First-principles data

Compound; Symmetry; System; experiment; Method; Remark; Result
HgMg₃S₄; Pmn2₁, orthorhombic; substitutional silver on the magnesium site (site 2 of 2), substitution level 1/12; -; HISS; -; "calculated widest gap near the Fermi level 2.422 eV; calculated gap between filled and empty levels 0.863 eV; net spin moment of the cell 1 μB; largest spin moment on one atom 0.263 μB"
Bi₃CuO₆(110); P2/m, monoclinic; 12.6 Å slab; -; DFT (PBEsol); -; ionization energy 5.30 eV
Y2In3Al3N8; P-4; -; -; hybrid DFT (HSE06); -; "lattice constant a 4.832 Å; lattice constant c 9.553 Å"
TaTiCN(112̄0); R3m, rhombohedral; 7.7 Å slab; -; DFT (r2SCAN); doubtful; density of states within about 0.2 eV of the Fermi level 0.364 states/eV per atom
AuK₅P₂; R3̄m, rhombohedral; -; -; PET-OMat-S (machine-learned potential); -; lowest optical phonon at the zone centre (negative if imaginary) 45.46 cm⁻¹
montroydite (HgO); Pnma; Bi substituting for Hg, 6.25% Bi; -; r²SCAN+D3(BJ); -; "lattice constant a 6.777 Å; lattice constant c 3.525 Å; mean distance from the doped site to its 2 nearest neighbours 2.273 Å; change in volume per atom -0.250 %"
Y3GaSe2; Immm; (010) surface, 11.5 Å film; -; DFT (r2SCAN); -; surface energy 0.72 J/m2
HgCaSrP₂(100); Cmc2₁, orthorhombic; 8.5 Å slab; -; hybrid DFT (HSE06); -; electron affinity 2.94 eV
Mg4HfAg5; P4/mmm; (101) surface, 12.5 Å film; -; DFT (r2SCAN); -; work function 3.84 eV
GaZnMg₆; C2/m, monoclinic; neutral magnesium-on-zinc antisite, calculated in a cell of 32 atoms; -; DFT (r2SCAN); -; "mean outward shift of the defect site's first shell of neighbours 0.077 Å; largest shift of a host atom 0.171 Å"
AuCu2AlS4; I-42m; neutral S-on-Au antisite, 32-atom cell, from the pure elements; -; MS-PBEl; doubtful: it includes the strain energy of another functional's geometry; formation energy 1.39 eV
Cu3Au-type Ag₃Au; -; -; -; hybrid DFT (HSE06); -; density of states within about 0.4 eV of the Fermi level 0.244 states/eV per atom
Ta4Co7RuAl4; P-43m; -; -; hybrid DFT (HSE06); doubtful: it includes the strain energy of another functional's geometry; formation energy -0.60 eV/atom
YAgAl; P31m; neutral Y vacancy, 54-atom cell, from the pure elements; -; DFT (r2SCAN); -; formation energy 2.93 eV
Pt5Ag; P4/mmm; (110) surface, 7.8 Å film; -; MS-PBEl; -; calculated band gap 0.00 eV
RuTlF6; R-3; Co substituting for Ru, 1 in 4; -; MS0; doubtful: it includes the strain energy of another functional's geometry; substitution energy 1.58 eV
V₃HfN₄; Pm3̄m, cubic; -; -; DFT-LDA; -; calculated band gap 0.00 eV
ZnAg₂SiTe₄; I4̄2m, tetragonal; substitutional antimony on the silicon site, substitution level 1/5; -; AK13; doubtful; net spin moment of the cell 1 μB
B2 RuV; Pm3̄m, cubic; substitutional indium on the vanadium site, substitution level 1/16; -; hybrid DFT (HSE06); -; density of states within about 0.4 eV of the Fermi level 0.857 states/eV per atom
V₂MnBaK₂O₈; P3̄m1, trigonal; -; -; r²SCAN+rVV10; -; largest spin moment on one atom 4.368 μB
PdMgF₄; Cmmm, orthorhombic; -; -; HISS; doubtful; calculated band gap 2.38 eV
Ni₂TaTiSi₂; Amm2, orthorhombic; -; -; DFT (PBEsol); -; bulk modulus 177 GPa
KI; Fm-3m; -; volume = 43.78 Å³/atom (diffraction); DFT (PBEsol); -; volume 43.1 Å³/atom
Cd₇MgSe₆Te₂; C2, monoclinic; substitutional chlorine on the selenium site (site 2 of 3), substitution level 1/18; -; DFT (PBEsol); doubtful; substitution energy 0.37 eV
MgIn3Sn2; Cmmm; (010) surface, 14.3 Å film; -; hybrid DFT (HSE06); doubtful; density of states within about 0.2 eV of the Fermi level 0.438 states/eV per atom
FeSbSe(010); P2₁/c, monoclinic; 12.1 Å slab; -; HISS; -; ionization energy 4.98 eV
Al₃Cu(112̄0); R3̄m, rhombohedral; 4.2 Å slab; -; DFT-LDA; -; work function 4.28 eV
rhombohedral TiBaO₃; -; substitutional calcium on the barium site, substitution level 1/9; -; DFT (r2SCAN); -; "lattice constant a 5.653 Å; lattice constant c 6.967 Å; mean distance from the doped site to its 12 nearest neighbours 2.799 Å; change in volume per atom -1.310 %"
FeTaGe; P6̄2m, hexagonal; -; -; hybrid DFT (HSE06); doubtful: the cells may be in different spin or electronic states, so their differences needn't come from the stated change; density of states within about 0.4 eV of the Fermi level 0.420 states/eV per atom
chalcopyrite ZnSiP2; I-42d; Pb substituting for Zn, 1 in 8; -; DFT-LDA; doubtful; net spin moment of the cell 0.000 μB
FeCa₃N₃(010); Cmcm, orthorhombic; 9.9 Å slab; -; DFT (PBEsol); -; surface energy 0.74 J/m2
Ga₅Cu₂Ba; Immm, orthorhombic; -; -; PET-OMat-S (machine-learned potential); -; lowest optical phonon at the zone centre (negative if imaginary) 60.31 cm⁻¹